Calculated properties

the cesium erbium zinc selenide CsErZnSe3 [Cmcm, no. 63] was studied in r2SCAN+D3 (remark: 4f levels left out), where its theoretical least direct gap equals 2.67 eV. When it is measured, the optical gap is 2.56 eV (for the face normal to the 10.9 Å axis, at an unstated temperature, by optical absorption, on a single crystal).